According to BLYP, 4H-germanium (+3% biaxial strain in (0001), no Poisson relaxation) has an elastic strain energy of 16.66 meV atom⁻¹ and an avg. in-plane stress (+ = tension) of 3.259 GPa.

According to SCAN, ScV2N2Cl (P-6m2) has an atomic volume of 12.3 Å³/atom.

At the GGA-PBEsol level, calcite calcium carbonate (R-3c) (remark: without LO-TO splitting) shows a highest optical phonon frequency at Γ of 1432 cm⁻¹. As measured, CaCO3 (calcite, R-3c) has a highest zone-centre phonon of 1440 cm⁻¹ (powder, film, micro-Raman).

According to GGA-PBE, PdPt3Ge2Si2 (Pm) has a crystallographic density D_x of 11.53 g/cc, a ⟨d_NN⟩ of 2.470 angstrom, an a of 5.728 angstrom, a b of 3.658 angstrom, a length of lattice vector c of 6.140 angstrom and a β (conventional cell) of 90.17 °.

According to DFT-LDA, Co5Cu (P-62m) (+3.6% strain along [1-100], no Poisson relaxation) has an average DOS within approximately ±0.2 eV of the Fermi level of 0.858 states/eV per atom, a spin polarization around the Fermi energy of -61.46 % and a largest local spin magnetic moment μ_spin of 1.567 Bohr magnetons.

According to GGA-PBEsol, MgZn5O6 (R3) has an a of 5.616 angstrom, a length of lattice vector c of 15.63 angstrom, a crystallographic density D_x of 5.219 g/cc, a ⟨d_NN⟩ of 1.971 angstrom, a shortest Mg–X distance (X in the first shell) of 1.966 angstrom and a d_max from Mg to its first coordination shell of 1.973 angstrom.

According to PET-MAD-S 1.6 (machine-learned potential), TiWO5 (Amm2) (+6.75% shear strain between [100] and [010]) has an elastic strain energy of 12.19 meV atom⁻¹ and a shear stress of 4.520 GPa.

At the MACE-MPA-0 (machine-learned potential) level, ordered YTa0.5Nb0.5O4 (C2) shows a Voigt–Reuss–Hill shear modulus of 62.80 GPa, a VRH-averaged elastic modulus E of 164.1 GPa, an isotropic Poisson ratio (VRH) of 0.307, a longitudinal sound velocity v_l (polycrystalline) of 5.984 km s⁻¹, a polycrystalline transverse sound velocity of 3.160 km s⁻¹ and a Θ_D (elastic) of 450.1 K.

At the PBE+D3(BJ) level, ordered GaTe0.5Se0.5 (P63mc) ((0001)-plane biaxial strain: -1.5%) shows an elastic strain energy of 3.949 meV atom⁻¹ and an avg. in-plane stress (+ = tension) of -1.499 GPa.

According to r2SCAN+rVV10, 1T-platinum(IV) selenide (P-3m1) (remark: doubtful: it relaxed to a cell whose proportions differ from the given one's by over 8%; without LO-TO splitting) has a highest optical phonon frequency at Γ of 227 cm⁻¹.

According to TPSS, ordered LiTa0.5Nb0.5O3 (R-3) (+1.6% biaxial strain in (0001), no Poisson relaxation) has a CBM effective mass of 0.60 m0.

At the PBE0@PBE level, BeZnSeTe (P3m1) (-1.5% biaxial strain in the (0001) plane) shows a theoretical band gap E_g of 2.85 eV.